Calculated properties

With DFT (PBEsol), we obtain for AlSr2O3H (#107) (remark: without LO-TO splitting) a highest-frequency Γ mode without LO–TO splitting of 926 cm⁻¹. With vdW-DF2, we obtain for Ba2CoAgC (barium cobalt silver carbide) (#123) (at 1.5 GPa) (remark: without LO-TO splitting) a highest-frequency Γ mode without LO–TO splitting of 589 cm⁻¹. Calculations on Sn3S2Se4 (Cm) (+0.5% biaxial strain in the (001) plane) with rVV10 (remark: without LO-TO splitting) yield a highest-frequency Γ mode without LO–TO splitting of 273 cm⁻¹. With r2SCAN meta-GGA, we obtain for CuZnInSe3 (copper zinc indium selenide) (#8) (remark: doubtful; without LO-TO splitting) a highest-frequency Γ mode without LO–TO splitting of 227 cm⁻¹. Calculations on Si4S7O (#1) (on the lattice of Ge4S7O) with DFT (PBEsol) (remark: without LO-TO splitting) yield a highest-frequency Γ mode without LO–TO splitting of 963 cm⁻¹. Calculations on SrMg3SnN4 (strontium magnesium tin nitride) (#8) (+0.75% biaxial strain in the (001) plane) with HSE06 hybrid DFT (remark: without LO-TO splitting) yield a highest-frequency Γ mode without LO–TO splitting of 729 cm⁻¹. Calculations on GaB2P2Sb (#156) (at 20 GPa) with r2SCAN meta-GGA (remark: without LO-TO splitting) yield a highest-frequency Γ mode without LO–TO splitting of 839 cm⁻¹. Calculations on ZrCuGe2 (zirconium copper germanide) (#129) with MACE-MPA-0 (machine-learned potential) (remark: without LO-TO splitting) yield a highest-frequency Γ mode without LO–TO splitting of 232 cm⁻¹. With r2SCAN meta-GGA, we obtain for TiAl intermetallic (#187) (remark: without LO-TO splitting) a highest-frequency Γ mode without LO–TO splitting of 353 cm⁻¹. Calculations on V4GaGe (vanadium gallium germanide) (#123) (+2% biaxial strain in the (001) plane, other dimensions held) with DFT (PBEsol) (remark: without LO-TO splitting) yield a highest-frequency Γ mode without LO–TO splitting of 319 cm⁻¹. With PET-OMat-S (machine-learned potential), we obtain for In2BiTe (R-3m) (remark: without LO-TO splitting) a highest-frequency Γ mode without LO–TO splitting of 100 cm⁻¹. With MACE-MPA-0 (machine-learned potential), we obtain for SnPbGe2 (tin lead germanide) (#26) (remark: without LO-TO splitting) a highest-frequency Γ mode without LO–TO splitting of 180 cm⁻¹. Calculations on WSi2 (tungsten silicide) (#70) with MACE-MPA-0 (machine-learned potential) (remark: without LO-TO splitting) yield a highest-frequency Γ mode without LO–TO splitting of 394 cm⁻¹. Experimentally, WSi2 (I4/mmm) has a highest zone-centre phonon of 450 cm⁻¹ (film, Raman scattering). With r2SCAN+D3(BJ), we obtain for LaFClI (#160) (+0.75% biaxial strain in the (0001) plane) (remark: without LO-TO splitting) a highest-frequency Γ mode without LO–TO splitting of 292 cm⁻¹. With DFT-LDA, we obtain for TaVRu2 intermetallic (#123) (remark: without LO-TO splitting) a highest-frequency Γ mode without LO–TO splitting of 257 cm⁻¹. With r2SCAN+D3(BJ), we obtain for P3S3O2 (#139) (remark: doubtful: differences from other cells or methods may come from unequal k-meshes, smearings or other settings; without LO-TO splitting) a highest-frequency Γ mode without LO–TO splitting of 578 cm⁻¹. With DFT (PBEsol), we obtain for Sr2BeN2 (I4/mmm) (remark: without LO-TO splitting) a highest-frequency Γ mode without LO–TO splitting of 1190 cm⁻¹. With CAM-B3LYP, we obtain for LaFeF6 (Fm-3m) (+1.6% biaxial strain in the (110) plane) (remark: without LO-TO splitting) a highest-frequency Γ mode without LO–TO splitting of 604 cm⁻¹. With HSE06 hybrid DFT, we obtain for NbWSi2C4 (P3m1) (remark: without LO-TO splitting) a highest-frequency Γ mode without LO–TO splitting of 839 cm⁻¹. Calculations on palmierite-type Nb2Ba3O8 with MACE-MPA-0 (machine-learned potential) (remark: without LO-TO splitting) yield a highest-frequency Γ mode without LO–TO splitting of 811 cm⁻¹. With DFT (PBEsol), we obtain for Mo3P (molybdenum phosphide) (#223) (remark: without LO-TO splitting) a highest-frequency Γ mode without LO–TO splitting of 315 cm⁻¹. Calculations on MgSiO3 (#155) (at 6 GPa) with r2SCAN meta-GGA (remark: without LO-TO splitting) yield a highest-frequency Γ mode without LO–TO splitting of 861 cm⁻¹. In the lab, MgSiO3 (R-3) at ambient pressure shows a highest zone-centre phonon of 802 cm⁻¹ (powder, 293 K, Raman spectroscopy). With PET-OMAD-S (machine-learned potential), we obtain for Sc2SbP (#194) (remark: without LO-TO splitting) a highest-frequency Γ mode without LO–TO splitting of 328 cm⁻¹. Calculations on KSnH (potassium tin hydride) (#11) with DFT (PBEsol) (remark: without LO-TO splitting) yield a highest-frequency Γ mode without LO–TO splitting of 1462 cm⁻¹. With DFT (PBEsol), we obtain for theta-Al2O3 (-1.5% uniaxial strain along [010], other dimensions held) (remark: without LO-TO splitting) a highest-frequency Γ mode without LO–TO splitting of 825 cm⁻¹. Experiment gives unstrained Al2O3 (corundum, R-3c) a highest zone-centre phonon of 751 cm⁻¹ (ceramic, Raman backscattering). Calculations on Ca4Po3Te (Pm-3m) with r2SCAN meta-GGA (remark: without LO-TO splitting) yield a highest-frequency Γ mode without LO–TO splitting of 158 cm⁻¹. Calculations on TlZnRhI6 (thallium zinc rhodium iodide) (#149) with revPBE0 (remark: without LO-TO splitting) yield a highest-frequency Γ mode without LO–TO splitting of 204 cm⁻¹. With HSE06 hybrid DFT, we obtain for Ni5Al3 intermetallic (#65) (-1% biaxial strain in the (100) plane) (remark: without LO-TO splitting) a highest-frequency Γ mode without LO–TO splitting of 408 cm⁻¹. Calculations on KInSe2 (potassium indium selenide) (#164) with optB88-vdW (remark: without LO-TO splitting) yield a highest-frequency Γ mode without LO–TO splitting of 189 cm⁻¹. Calculations on LaTi2NiPd intermetallic (#107) with DFT (PBEsol) (remark: without LO-TO splitting) yield a highest-frequency Γ mode without LO–TO splitting of 260 cm⁻¹. With r2SCAN meta-GGA, we obtain for Nb2Li2Se3Te (#156) (remark: without LO-TO splitting) a highest-frequency Γ mode without LO–TO splitting of 383 cm⁻¹. With r2SCAN+D3(BJ)-ATM, we obtain for SrCa3O4 (strontium calcium oxide) (#221) (+2% biaxial strain in the (001) plane) (remark: without LO-TO splitting) a highest-frequency Γ mode without LO–TO splitting of 425 cm⁻¹.